{"compound": "orthorhombic perovskite AlO₃Sc", "method": "r2SCAN, quasi-harmonic to first order", "mean linear thermal expansion at 300 K by r2SCAN [10⁻⁶/K]": 7.2, "mean linear thermal expansion from 300 to 1000 K by r2SCAN [10⁻⁶/K]": 9.1, "mean Grüneisen parameter at 300 K by r2SCAN": 1.53, "thermal pressure coefficient at 300 K by r2SCAN [MPa/K]": 4.74, "experimental value": "linear thermal expansion coefficient = 9 10⁻⁶/K (283 to 1373 K, high-temperature X-ray powder diffraction)"}
{"compound": "double perovskite Ba2YBiO6", "space_group": "Fm-3m", "method": "r2SCAN+rVV10", "bulk modulus [GPa]": 133}
{"compound": "C₄Ga₃Zr₂", "space_group": "P6₃/mmc", "method": "r2SCAN", "bulk modulus [GPa]": 185}
{"compound": "BeSe₂Zn", "space_group": "I4̄2d", "system": "(110) surface", "method": "RPBE", "remark": "on (110), nearest to Se and Zn", "barrier to splitting gaseous H2 in RPBE [eV]": 1.17, "transition-state energy for splitting H2 in RPBE [eV]": 1.17, "energy of H2's fragments side by side in RPBE [eV]": 1.04}
{"compound": "Cd₂Se₃Zn", "space_group": "Imm2", "method": "r2SCAN", "electronic permittivity by r2SCAN": 6.54}
{"compound": "HgSe₄TeZn₄", "space_group": "Imm2", "method": "r2SCAN", "net moment [μB per atom]": 0.00}
{"compound": "Sc4SeS3", "space_group": "Cmmm", "method": "r2SCAN+rVV10", "volume [Å³ per atom]": 18.2}
{"compound": "MnSi₆V₂", "space_group": "C222", "method": "r2SCAN", "density [g/cm³]": 4.96, "energy above competing phases [meV/atom]": 22, "cohesive energy [eV/atom]": 4.88, "states at Fermi level [per eV per atom]": 0.24}
{"compound": "Co₂Er₃Ga₉", "space_group": "Immm", "method": "r2SCAN", "volume [Å³ per atom]": 16.8}
{"compound": "SrNi4As2", "space_group": "R-3m", "method": "r2SCAN", "volume [Å³ per atom]": 15.5}
{"compound": "Ca₃MgTe₄", "space_group": "P4/mmm", "method": "r2SCAN+rVV10", "energy of formation [eV per atom]": -1.67}
{"compound": "Ca2Bi", "space_group": "I4/mmm", "method": "r2SCAN+rVV10", "net moment [μB per atom]": 0.00}